{"formula": "wurtzite CdSe", "sg": "P63mc", "xc": "MACE-MPA-0 (machine-learned potential)", "average volume per atom [A^3/atom]": 30.3, "experimental value": "volume 28.05 Å³/atom (diffraction)"}
{"formula": "trigonal ordered W0.5Mo0.5Se1.5S0.5", "sg": "P3m1", "xc": "PBE+D3(BJ)", "average volume per atom [A^3/atom]": 19.1}
{"formula": "LaLuO3", "sg": "P21/m", "xc": "GGA-PBE", "average volume per atom [A^3/atom]": 14.6}
{"formula": "hexagonal CoRh", "sg": "P-6m2", "xc": "MACE-MPA-0 (machine-learned potential)", "average volume per atom [A^3/atom]": 12.9}
{"formula": "Sn3HfZr2O9", "sg": "Cmmm", "xc": "GGA-PBE", "average volume per atom [A^3/atom]": 14.5}
{"formula": "monoclinic O6PbSnSr2", "sg": "C2/m", "xc": "GGA-PBEsol", "average volume per atom [A^3/atom]": 14.5}
{"formula": "monoclinic tungsten diphosphide", "sg": "C2/m", "case": "+2.4% [001] uniaxial strain", "xc": "r²SCAN", "average volume per atom [A^3/atom]": 14.9, "experimental value": "unstrained WP2 (C2/m): volume 14.60 Å³/atom (diffraction)"}
{"formula": "tetragonal Cd4S3SnTe2", "sg": "I4mm", "xc": "DFT-LDA", "average volume per atom [A^3/atom]": 23.0}
{"formula": "cubic AlO3V", "sg": "Pm-3m", "xc": "GGA-PBEsol", "average volume per atom [A^3/atom]": 9.2}
{"formula": "orthorhombic MnTe2Zn", "sg": "Pmmm", "case": "+0.75% (010) biaxial strain", "xc": "SevenNet-l3i5 (machine-learned potential)", "average volume per atom [A^3/atom]": 24.0}
{"formula": "tetragonal CoHfNiSi2", "sg": "I-4m2", "xc": "GGA-PBEsol", "average volume per atom [A^3/atom]": 13.1}
{"formula": "monoclinic AlIMgSe2", "sg": "P2/m", "xc": "GGA-PBE", "average volume per atom [A^3/atom]": 28.5}
{"formula": "cubic nickel monosilicide", "sg": "Fm-3m", "xc": "GFN1-xTB (tight binding)", "average volume per atom [A^3/atom]": 14.5, "experimental value": "NiSi (Pnma): volume 12.15 Å³/atom (diffraction)"}
{"formula": "tetragonal CoCu2O4Si", "sg": "I-42m", "xc": "GGA-PBE", "average volume per atom [A^3/atom]": 11.4}
{"formula": "trigonal Bi8PSe3", "sg": "P3m1", "xc": "DFT-LDA", "average volume per atom [A^3/atom]": 29.0}
{"formula": "monoclinic ordered Ge1.5Si1.5N4", "sg": "C2", "case": "+3% (001) biaxial strain", "xc": "GGA-PBEsol", "average volume per atom [A^3/atom]": 10.9}